PBEsol gives the (100) facet of Au4 Ba1 La1 (space group I-4m2) (6.3 Å film) (remark: doubtful) an electronic density of states near the Fermi level (within about 0.2 eV) of 0.548 states/eV per atom.
r²SCAN+D3(BJ)-ATM predicts that the (100) facet of Nb8 Ta1 Ti2 (space group C2/m) (11.6 Å film) has an electronic density of states near the Fermi level (within about 0.2 eV) of 1.353 states/eV per atom.
HSE12s gives the (001) facet of N3 Sc2 Zr1 (space group Immm) (9.5 Å film) an electronic density of states near the Fermi level (within about 0.2 eV) of 0.309 states/eV per atom.
r2SCAN gives the (110) surface of Hf3ZrPd2 (space group P4mm) (9.3 Å film) an electronic density of states near the Fermi level (within about 0.2 eV) of 0.700 states/eV per atom.
r²SCAN+rVV10 gives the (010) facet of Cu5 Ru1 Ti6 (space group Cmm2) (19.6 Å film) an electronic density of states near the Fermi level (within about 0.2 eV) of 0.749 states/eV per atom.
r²SCAN+rVV10 predicts that the (10-10) surface of FeAl6Ge2 (space group P-62m) (11.7 Å film) has an electronic density of states near the Fermi level (within about 0.2 eV) of 0.234 states/eV per atom.
PBEsol+SOC predicts that a film with its surfaces parallel to the (001) planes of Pd1 Sr2 (about 10 Å thick, with Ca for the outermost Sr) has an electronic density of states near the Fermi level (within about 0.2 eV) of 0.657 states/eV per atom.
optB86b-vdW predicts that the (100) facet of D022 WNi3 (3.5 Å film) has an electronic density of states near the Fermi level (within about 0.2 eV) of 1.341 states/eV per atom.
LDA predicts that the (110) facet of Au1 Ca1 Pt1 Sr1 (space group F-43m) (7.6 Å film) (remark: doubtful) has an electronic density of states near the Fermi level (within about 0.2 eV) of 0.385 states/eV per atom.
MS1 predicts that the (11-20) facet of C1 Ga1 Ti2 (space group R-3m) (4.6 Å film) has an electronic density of states near the Fermi level (within about 0.2 eV) of 0.710 states/eV per atom.
HISS predicts that the (110) surface of NbPt2 (space group Immm) (11.4 Å film) has an electronic density of states near the Fermi level (within about 0.2 eV) of 0.482 states/eV per atom.
rev-vdW-DF2 gives Al1 Cu1 Pd2 (space group I4/mmm) an electronic density of states near the Fermi level (within about 0.2 eV) of 0.241 states/eV per atom and an average band velocity magnitude at E_F of 9.885 10⁵ m/s.
r2SCAN predicts that Pt3Pd (space group P63/mmc) has an electronic density of states near the Fermi level (within about 0.2 eV) of 1.746 states/eV per atom.
r²SCAN+SOC gives Ga4 Y1 (space group Imma) (remark: doubtful) an electronic density of states near the Fermi level (within about 0.2 eV) of 0.299 states/eV per atom.
r²SCAN+D3(BJ) gives a sheet of HfTiSe3Te (space group Pm) (1 layer) an electronic density of states near the Fermi level (within about 0.2 eV) of 0.227 states/eV per atom.
r2SCAN predicts that the (10-10) surface of ScAu5 (space group P-62m) (8.6 Å film) has an electronic density of states near the Fermi level (within about 0.2 eV) of 0.335 states/eV per atom.
PBEsol gives the (11-20) facet of Ag3 Al3 Co1 (space group R3m) (4.3 Å film) (remark: doubtful: the cells may differ in a second way, such as a distortion that only some of them made, so their differences needn't come from the stated change) an electronic density of states near the Fermi level (within about 0.2 eV) of 0.600 states/eV per atom and a spin polarisation of the electronic states near the Fermi level of -15.48 %.
LDA predicts that the (10-10) facet of Au1 Cu1 Sn2 (space group P-3m1) (11.0 Å film) has an electronic density of states near the Fermi level (within about 0.2 eV) of 0.461 states/eV per atom.
HSE06 gives the (10-10) facet of Ba2 In1 Pt4 Sn1 (space group P-3m1) (4.0 Å film) an electronic density of states near the Fermi level (within about 0.2 eV) of 0.464 states/eV per atom.
LDA predicts that the (11-20) facet of C3 Nb2 Zr2 (space group R-3m) (4.8 Å film) has an electronic density of states near the Fermi level (within about 0.2 eV) of 0.836 states/eV per atom.
r2SCAN gives a film with its surfaces parallel to the (10-11) planes of In4 Ir1 Rh2 (about 8 Å thick (on the ordered crystal's own axes), with Al for the outermost In) an electronic density of states near the Fermi level (within about 0.2 eV) of 0.489 states/eV per atom.
r2SCAN predicts that Ag1 Au1 Zr2 (space group P4mm) has an electronic density of states near the Fermi level (within about 0.2 eV) of 0.521 states/eV per atom and an average band velocity magnitude at E_F of 4.963 10⁵ m/s.
r2SCAN predicts that the (11-20) facet of Se1 Te1 Y2 (space group P63/mmc) (6.1 Å film) has an electronic density of states near the Fermi level (within about 0.2 eV) of 0.597 states/eV per atom.
HISS+SOC gives the (100) surface of Zr2AuAl2 (space group P4/mbm) (9.8 Å film) an electronic density of states near the Fermi level (within about 0.2 eV) of 0.442 states/eV per atom.
PBEsol+SOC predicts that FePd3 (space group R-3m) has an electronic density of states near the Fermi level (within about 0.2 eV) of 0.994 states/eV per atom, a highest spin moment of any atom of 3.016 μB and a largest orbital moment magnitude on any atom of 0.072 μB. As measured, FePd3 (ordered AuCu3 type, Pm-3m) has an ordered moment of 2.73 μB (for Fe).
SCAN+rVV10 predicts that the (111) surface of MgPt3 (space group Pm-3m) (9.0 Å film) (remark: doubtful) has an electronic density of states near the Fermi level (within about 0.2 eV) of 0.835 states/eV per atom.
PBEsol gives the (110) facet of Ba1 Ca1 Zn1 (space group P4/nmm) (8.1 Å film) an electronic density of states near the Fermi level (within about 0.2 eV) of 0.999 states/eV per atom.
PBEsol gives the (110) facet of C5 Ta3 Ti1 V1 (space group I4mm) (8.7 Å film) an electronic density of states near the Fermi level (within about 0.2 eV) of 0.387 states/eV per atom.
PBEsol gives the (100) surface of MgNd2Ni2 (space group P4/mbm) (3.7 Å film) an electronic density of states near the Fermi level (within about 0.2 eV) of 2.400 states/eV per atom and a spin polarisation of the electronic states near the Fermi level of 72.27 %.
r²SCAN+SOC predicts that the (100) facet of Au1 Cu1 Sn1 (space group I4/mmm) (8.2 Å film) (remark: doubtful) has an electronic density of states near the Fermi level (within about 0.2 eV) of 0.348 states/eV per atom.
vdW-DF predicts that the (101) surface of CsRh2As2 (space group I4/mmm) (7.7 Å film) has an electronic density of states near the Fermi level (within about 0.2 eV) of 0.742 states/eV per atom.
PBEsol predicts that the (100) facet of Al1 Au2 Ca1 Ga1 (space group P4/nmm) (6.5 Å film) (remark: doubtful) has an electronic density of states near the Fermi level (within about 0.2 eV) of 0.461 states/eV per atom.